Simulation summary

Q: What does MACE-MPA-0 (machine-learned potential) give for CuLiO$_2$ (P3m1, #156)?
A: The relative energy E$_{rel}$ (reference: C2/m structure) is 118.3 meV atom⁻¹.

Task: estimate the MACE-MPA-0 (machine-learned potential) result for CrPtO$_2$ (C2/m, #12) (ε_[001] = +2.4%, uniaxial).
Answer: atomic volume 11.9 Å³ per atom

Q: What does PET-MAD-S 1.6 (machine-learned potential) give for AlNbTiC (P$\bar{6}$m2, #187) (+1% biaxial strain parallel to (0001))?
A: The strain energy is 2.554 meV atom⁻¹ and the average in-plane stress (tensile positive) is 2.910 GPa.

Q: What does r²SCAN give for GaB$_4$As$_5$ (Cm, #8)?
A: The theoretical band gap is 0.78 eV.

Q: What does GGA-PBE give for tetragonal perovskite TiBaO$_3$ (+3% biaxial strain parallel to (110))?
A: The atomic volume is 14.1 Å³ per atom.
Experimentally, unstrained TiBaO3 (P4mm) has a volume of 12.85 Å³/atom (diffraction).

Q: What does rev-vdW-DF2 give for MoReS4 (P-6m2)?
A: The electronic density of states near the Fermi level (within about 0.2 eV) is 0.569 states/eV per atom, the electron spin polarization in an energy window around E$_F$ is 11.69 % and the largest on-site spin moment is 0.316 Bohr magnetons.

Task: estimate the BLYP result for rutile SnO2 (P42/mnm) (+3.6% biaxial strain in the (001) plane) (remark: without LO-TO splitting).
Answer: highest phonon wavenumber at q = 0 (without LO–TO splitting) 614 cm-1
As measured, unstrained SnO2 (rutile, P42/mnm) has a highest zone-centre phonon of 782 cm⁻¹ (single crystal, B2g, Raman active).

Task: estimate the PET-MAD-S 1.6 (machine-learned potential) result for KNbO3 (Pm-3m) (-1.2% uniaxial strain along [111]).
Answer: strain energy 1.310 meV atom⁻¹ and applied uniaxial stress (σ > 0 for tension) -2.704 GPa

Task: estimate the HSE06@PBE result for a sheet of MoSe$_2$ (in the MoS$_2$ lattice).
Answer: theoretical smallest valence-to-conduction band gap at the same k-point 2.482 eV

Task: estimate the GGA-PBE result for GaAlNP (P3m1) (+2% biaxial strain in the (0001) plane).
Answer: strain energy 8.225 meV atom⁻¹ and average in-plane stress (tensile positive) 4.166 GPa

Q: What does GGA-PBEsol give for an ultrathin sheet of In4AlGaS6 (cell parameters taken from In4AlGaSe6) (remark: doubtful)?
A: The electron affinity (EA) is 4.83 eV.

Q: What does GGA-PBEsol give for In$_2$GeSiO$_7$ (Cm, #8)?
A: The smallest first-neighbour distance of indium is 2.094 angstrom and the d$_{max}$ from In to its first coordination shell is 2.248 angstrom.

Q: What does PET-OMAD-S+D3(BJ) (machine-learned potential) give for B4N3P (Imm2)?
A: The wavenumber of the lowest-lying optical phonon at the Brillouin zone centre (negative if imaginary) is -188.8 cm-1.

Q: What does PBEsol+D3 give for SrBaO$_4$ (I422, #97)?
A: The theoretical band gap is 2.32 eV.

Task: estimate the PET-OMat-S (machine-learned potential) result for WHfC (P3m1, #156) (remark: without LO-TO splitting).
Answer: highest phonon wavenumber at q = 0 (without LO–TO splitting) 634 cm-1

Q: What does PET-OMat-S (machine-learned potential) give for TiNbHfN$_3$ (Imm2, #44)?
A: The atomic volume is 10.9 Å³ per atom.

Task: estimate the LDA result for SnGeS$_4$ (P$\bar{3}$m1, #164).
Answer: directional harmonic mean hole mass ⟨1/m$_h$*⟩⁻¹ 0.520 m₀, arithmetic mean of the Voigt and Reuss shear moduli 26.46 GPa, E$_{VRH}$ 66.19 GPa, elastic stiffness constant C$_{11}$ 149.9 GPa and elastic stiffness constant C$_{12}$ 44.82 GPa

Q: What does GGA-PBE give for a sheet of Ga$_6$Te$_3$Se$_2$S (uniaxially strained by +3% along a shortest lattice vector)?
A: The strain energy is 5.013 meV atom⁻¹ and the uniaxial membrane stress (negative in compression) is 1.642 N/m.

Q: What does GGA-PBEsol give for SnHfO$_4$ (Cmmm, #65) (+1.6% biaxial strain parallel to (010))?
A: The d$_{max}$ from Sn to its first coordination shell is 2.116 angstrom and the ε$_⊥$ (normal to the (010) plane) is -0.492 %.

Task: estimate the GGA-PBEsol result for CuBiSeO (P4/nmm, #129) (-3% biaxial strain in (110), no Poisson relaxation).
Answer: directional harmonic mean hole mass ⟨1/m$_h$*⟩⁻¹ 0.375 m₀, strain energy 21.56 meV atom⁻¹ and average in-plane stress (tensile positive) -7.152 GPa
In the lab, unstrained CuBiSeO (P4/nmm) shows a hole mass of 0.6 m_e (powder).

Task: estimate the PBE+D3(BJ) result for Pt3Se4Te2 (P-3m1) (-0.75% biaxial strain in the (0001) plane).
Answer: atomic volume 21.1 Å³ per atom

Q: What does PBE0@PBE give for alpha-Sr$_3$P$_2$O$_8$ (+0.8% biaxial strain parallel to (0001))?
A: The theoretical smallest valence-to-conduction band gap at the same k-point is 8.631 eV.

Q: What does GGA-PBEsol give for L10 NiCo (at 15 gigapascals) (remark: without LO-TO splitting)?
A: The highest phonon wavenumber at q = 0 (without LO–TO splitting) is 322 cm-1.

Task: estimate the r²SCAN result for ZrHfO$_4$ (Pc, #7) (-0.8% biaxial strain parallel to (001)).
Answer: directional harmonic mean hole mass ⟨1/m$_h$*⟩⁻¹ 1.927 m₀, strain energy 2.203 meV atom⁻¹ and average in-plane stress (tensile positive) -3.590 GPa